DFT results

WNbC in R3m | PBE | DOS within ~0.2 eV of E_F 0.609 states/eV per atom | mean Fermi velocity ⟨v_F⟩ 4.843 10⁵ m/s
W7Mo in P-4m2 | PBEsol | DOS within ~0.2 eV of E_F 0.330 states/eV per atom
rhombohedral Sb in R-3m, at 2 GPa | PBEsol (remark: doubtful) | DOS within ~0.2 eV of E_F 0.092 states/eV per atom | intraband plasma frequency ω_p (isotropic average) 2.955 eV
HfZrC2 in P4/mmm | PBEsol | DOS within ~0.2 eV of E_F 0.142 states/eV per atom | intraband plasma frequency ω_p (isotropic average) 3.257 eV | intraband plasma frequency ω_p (E ∥ ab) 3.256 eV | Drude plasma energy ħω_p along the c axis 3.258 eV | product of resistivity and electron mean free path, averaged over directions 29.81 10⁻¹⁶ Ω m² | in-plane ρ_0 × λ (⊥ c) 30.08 10⁻¹⁶ Ω m²
HfNi2 in Fd-3m, keeping the HfW2 lattice | PBEsol (remark: doubtful) | DOS within ~0.2 eV of E_F 0.733 states/eV per atom
L21 ZrNi2Ga | PBEsol | DOS within ~0.2 eV of E_F 0.790 states/eV per atom | mean Fermi velocity ⟨v_F⟩ 3.308 10⁵ m/s
Hf2TiN3 in P-3m1 | PBEsol | DOS within ~0.2 eV of E_F 0.336 states/eV per atom | Hill-averaged shear modulus G_H 179.0 GPa | Young's modulus (Voigt–Reuss–Hill average) 444.1 GPa | elastic stiffness coefficient c11 511.1 GPa | elastic stiffness coefficient c12 146.6 GPa | elastic stiffness coefficient c13 194.4 GPa
MoRu2Al in Fm-3m | PBEsol (remark: doubtful: the average over energy may be far from the value at the Fermi level itself, and can even change the other way) | DOS within ~0.2 eV of E_F 1.115 states/eV per atom
Ca3SiN in Pm-3m | PBEsol+SOC | DOS within ~0.2 eV of E_F 0.758 states/eV per atom
AuIn2 in Fm-3m, at 2 GPa | WC+SOC | DOS within ~0.2 eV of E_F 0.341 states/eV per atom | mean Fermi velocity ⟨v_F⟩ 11.10 10⁵ m/s
B2 NiAl in Pm-3m, external pressure of 2.5 GPa | r2SCAN | DOS within ~0.2 eV of E_F 0.395 states/eV per atom | mean Fermi velocity ⟨v_F⟩ 7.608 10⁵ m/s
PdIn in Pm-3m | PBEsol | DOS within ~0.2 eV of E_F 0.351 states/eV per atom | mean Fermi velocity ⟨v_F⟩ 10.36 10⁵ m/s | intraband plasma frequency ω_p (isotropic average) 7.809 eV | product of resistivity and electron mean free path, averaged over directions 8.805 10⁻¹⁶ Ω m²
L12 Pt3In in Pm-3m, -1.5% biaxial strain in the (001) plane, other dimensions held | PBE | DOS within ~0.2 eV of E_F 0.706 states/eV per atom | mean Fermi velocity ⟨v_F⟩ 4.107 10⁵ m/s
NbSb2 in C2/m | PBE | DOS within ~0.2 eV of E_F 0.162 states/eV per atom
VP in P6_3/mmc, keeping the TiP lattice | r2SCAN | DOS within ~0.2 eV of E_F 1.119 states/eV per atom
WMoN2 in P-6m2, keeping the TiMoN2 lattice | r2SCAN | DOS within ~0.2 eV of E_F 0.479 states/eV per atom | mean Fermi velocity ⟨v_F⟩ 6.606 10⁵ m/s | intraband plasma frequency ω_p (isotropic average) 7.889 eV | intraband plasma frequency ω_p (E ∥ ab) 7.399 eV | Drude plasma energy ħω_p along the c axis 8.787 eV | product of resistivity and electron mean free path, averaged over directions 5.601 10⁻¹⁶ Ω m²
CdZn in Fd-3m | r2SCAN+rVV10 | DOS within ~0.2 eV of E_F 0.330 states/eV per atom | mean Fermi velocity ⟨v_F⟩ 15.96 10⁵ m/s
δ-AuSn in P6_3/mmc, external pressure of 6 GPa | PW91 | DOS within ~0.2 eV of E_F 0.313 states/eV per atom | mean Fermi velocity ⟨v_F⟩ 11.64 10⁵ m/s
WVN in R3m | WC | DOS within ~0.2 eV of E_F 0.618 states/eV per atom | mean Fermi velocity ⟨v_F⟩ 3.459 10⁵ m/s
AgZn in Fd-3m | r2SCAN+rVV10 | DOS within ~0.2 eV of E_F 0.236 states/eV per atom | mean Fermi velocity ⟨v_F⟩ 14.77 10⁵ m/s
ZrTiC in R3m | LAK | DOS within ~0.2 eV of E_F 0.586 states/eV per atom | mean Fermi velocity ⟨v_F⟩ 3.252 10⁵ m/s
omega-Ti, -0.5% strain applied along the [1-100] axis | r2SCAN | DOS within ~0.2 eV of E_F 0.794 states/eV per atom | mean Fermi velocity ⟨v_F⟩ 2.235 10⁵ m/s | intraband plasma frequency ω_p (isotropic average) 2.750 eV | product of resistivity and electron mean free path, averaged over directions 19.30 10⁻¹⁶ Ω m² | energy difference ΔE with respect to the unstrained lattice 0.253 meV/atom | uniaxial stress (tension positive) -0.879 GPa [measured: unstrained Ti (P63/mmc): plasma energy = 2.52 eV (Drude fit by eye to infrared optical constants)]
TaRuCN in P3m1 | LDA | DOS within ~0.2 eV of E_F 0.346 states/eV per atom | mean Fermi velocity ⟨v_F⟩ 5.892 10⁵ m/s
hcp Os | PBE | DOS within ~0.2 eV of E_F 0.582 states/eV per atom | mean Fermi velocity ⟨v_F⟩ 7.836 10⁵ m/s
NiAl3 in P-6m2 | revPBE | DOS within ~0.2 eV of E_F 0.416 states/eV per atom
Ir, +1.2% strain applied along the [001] axis | AM05 | DOS within ~0.2 eV of E_F 0.901 states/eV per atom | mean Fermi velocity ⟨v_F⟩ 7.996 10⁵ m/s | intraband plasma frequency ω_p (isotropic average) 10.65 eV | intraband plasma frequency ω_p (E ∥ ab) 10.63 eV | Drude plasma energy ħω_p along the c axis 10.70 eV | product of resistivity and electron mean free path, averaged over directions 3.694 10⁻¹⁶ Ω m² [measured: Ir (Fm-3m): product of resistivity and mean free path = 3.8 10⁻¹⁶ Ω m² (film, 295 K, by Fuchs' model, Fuchs-Sondheimer fit of resistivity against thickness)]
CaLi in Pm-3m | PBE | DOS within ~0.2 eV of E_F 0.912 states/eV per atom | mean Fermi velocity ⟨v_F⟩ 5.467 10⁵ m/s | Hill-averaged shear modulus G_H 8.77 GPa | Young's modulus (Voigt–Reuss–Hill average) 22.39 GPa | elastic stiffness coefficient c11 23.91 GPa | elastic stiffness coefficient c12 13.18 GPa
D022 HfAl3 | PBE | DOS within ~0.2 eV of E_F 0.316 states/eV per atom | mean Fermi velocity ⟨v_F⟩ 6.476 10⁵ m/s
TiTaRu2 in P4/mmm | r2SCAN | DOS within ~0.2 eV of E_F 0.702 states/eV per atom | mean Fermi velocity ⟨v_F⟩ 3.580 10⁵ m/s | intraband plasma frequency ω_p (isotropic average) 4.707 eV | intraband plasma frequency ω_p (E ∥ ab) 4.684 eV | Drude plasma energy ħω_p along the c axis 4.753 eV | product of resistivity and electron mean free path, averaged over directions 10.29 10⁻¹⁶ Ω m²
MoTiC2 in P-3m1 | PW91 | DOS within ~0.2 eV of E_F 0.495 states/eV per atom | mean Fermi velocity ⟨v_F⟩ 3.109 10⁵ m/s
ZrC in Fm-3m, keeping the TiC lattice | AM05 | DOS within ~0.2 eV of E_F 0.125 states/eV per atom
Cr in Im-3m, at 2 GPa | r2SCAN | DOS within ~0.2 eV of E_F 0.612 states/eV per atom | mean Fermi velocity ⟨v_F⟩ 5.714 10⁵ m/s